At the r2SCAN level, SrLaAu2 [Amm2, No. 38] shows a V/N of 28.3 Å^3/atom. According to r2SCAN, BaAg2Ga5 [Immm, No. 71] has a V/N of 21.1 Å^3/atom. At the r2SCAN level, V2PdGa [P4/mmm] shows a V/N of 14.2 Å^3/atom. At the r2SCAN+rVV10 level, CsCuAmSe3 [Cmcm, No. 63] shows a V/N of 29.0 Å^3/atom. According to r2SCAN, LiRuTeO6 [P42nm, No. 102] has a V/N of 10.6 Å^3/atom. At the r2SCAN level, Sr2PdCu3Sb4 [P-4m2, No. 115] shows a V/N of 22.7 Å^3/atom. At the r2SCAN+U level, MnCrTiO6 [P42nm] shows a V/N of 9.7 Å^3/atom. According to r2SCAN+rVV10, Hf2SbSe6 [C2/m, No. 12] has a V/N of 26.3 Å^3/atom. At the r2SCAN level, Ti3Ir4Al [Pmma, No. 51] shows a V/N of 14.6 Å^3/atom. According to r2SCAN, Sr2Pd3Ga [P63/mmc, No. 194] has a V/N of 20.5 Å^3/atom. According to r2SCAN+rVV10, CH3KO4S [P21/c, No. 14] has a V/N of 11.3 Å^3/atom. In the lab, it shows a volume of 11.65 Å³/atom (130 K, diffraction). According to r2SCAN, Ca2Ni3Ga [P63/mmc, No. 194] has a V/N of 16.1 Å^3/atom. According to r2SCAN, Ca2(BO3)(OH)·H2O [P1] has a V/N of 10.8 Å^3/atom. At the r2SCAN+rVV10 level, germanium antimonide [C2/m, No. 12] shows a V/N of 28.2 Å^3/atom. At the r2SCAN level, HoRuSi [Pnma] shows a V/N of 17.5 Å^3/atom. According to r2SCAN, Sr3OS2 [C2/c, No. 15] has a V/N of 24.4 Å^3/atom. According to r2SCAN, La2H4Po [R-3m, No. 166] has a V/N of 17.3 Å^3/atom. At the r2SCAN level, Y6NS5 [C2/m] shows a V/N of 20.1 Å^3/atom. According to r2SCAN, CeMn4S8 [R-3m, No. 166] has a V/N of 21.3 Å^3/atom. According to r2SCAN, orthorhombic DyPdAl has a V/N of 19.6 Å^3/atom. At the r2SCAN level, Nb2MoGe6 [C222, No. 21] shows a V/N of 15.8 Å^3/atom. At the r2SCAN+U level, Sr3TiMoO7 [Imm2, No. 44] shows a V/N of 13.3 Å^3/atom. According to r2SCAN+rVV10, KCdPuCl6 [P-31c, No. 163] has a V/N of 30.3 Å^3/atom. According to r2SCAN+rVV10, CdNpBr6 [C2/m, No. 12] has a V/N of 32.2 Å^3/atom.